Calculated properties

- MoTiSi (Ima2): r2SCAN+D3(BJ)+SOC V/N 14.6 Å³/atom
- Zn3Au2Y (P6/mmm): HSE06 V/N 18.2 Å³/atom
- Hf4O (Pm-3m): MACE-MPA-0 (machine-learned potential) V/N 18.0 Å³/atom
- InBNP (Pmc21): PBEsol V/N 13.6 Å³/atom
- MoCs2F5 (P4/mmm): HSE06 (remark: not the ground state) V/N 23.8 Å³/atom
- PbSr4TeSe4 (I4/m): r2SCAN V/N 31.9 Å³/atom
- ditungsten boride (W2B) (I4/mcm), +0.75% (110) biaxial strain: r2SCAN V/N 12.4 Å³/atom; vs experiment: unstrained W2B (I4/mcm): volume 12.26 Å³/atom (diffraction)
- Al3PtZr3Si2 (P-62m): HSE12s+SOC V/N 16.9 Å³/atom